First-principles data

Mg3Al2N4 (space group C2/c), ε_biax = +3% in the (100) plane, all other strains zero
functional: HSE06@PBE
calculated direct band gap: 3.445 eV

RbAgO (space group I4/mmm), -1.5% (100) biaxial strain
functional: PBE0@PBE
calculated direct band gap: 3.687 eV

SiC7 (space group P-43m), +2% biaxial strain in the (001) plane
functional: HSE06@PBE
calculated direct band gap: 3.494 eV

Ag2InScO4 (space group P-3m1), +2% (0001) biaxial strain
functional: PBEsol
calculated direct band gap: 1.510 eV

CdZnSSe (space group P3m1), +1.5% biaxial strain in the (0001) plane
functional: HSE06@PBE
calculated direct band gap: 1.681 eV
measured: Cd0.5Zn0.5S0.5Se0.5 (wurtzite, P63mc): band gap 2.45 eV (film, 300 K, optical transmission)

ordered Ge0.125Si0.875 (space group Amm2), +1% (100) biaxial strain
functional: rSCAN
calculated direct band gap: 0.739 eV

magnesium selenide (space group P63mc)
functional: SCAN
calculated direct band gap: 3.176 eV
measured: MgSe (zinc blende, F-43m): band gap 4.05 eV (300 K)

ordered PbS0.5Se0.5 (space group R-3m)
functional: PBE
calculated direct band gap: 0.461 eV
measured: PbS0.5Se0.5 (alloy, Fm-3m): band gap 0.33 eV (300 K)

CdHgTe2 (space group P3m1)
functional: B3PW91
calculated direct band gap: 0.959 eV

InGa3Al2As6 (space group P3m1), ε_biax = +1% in the (11-20) plane, all other strains zero
functional: vdW-DF-C09
calculated direct band gap: 0.195 eV

rutile hafnium(IV) oxide (space group P42/mnm)
functional: GW (G0W0 from PBE)
calculated direct band gap: 5.411 eV
measured: HfO2 (monoclinic, P21/c): smallest direct gap 5.61 eV (powder, 300 K, diffuse reflectance)

ordered Sn0.5Si0.5O2 (space group P2)
functional: HSE06@PBE
calculated direct band gap: 4.264 eV

δ-GaSe (space group P63mc), -1.2% biaxial strain in the (0001) plane
functional: HSE06@PBE
calculated direct band gap: 1.871 eV
measured: GaSe (P63mc): band gap 2.3 eV (film, 3 layers, 77 K, scanning tunnelling spectroscopy)

TiSiC2 (space group R3m), on the lattice of ZrSiC2
functional: r²SCAN0
calculated direct band gap: 2.954 eV

ZrSn3S3Se5 (space group P3m1)
functional: HSE03
calculated direct band gap: 1.374 eV

tetragonal PbTiO3 (space group P4mm)
functional: GW (G0W0 from PBE)
calculated direct band gap: 3.895 eV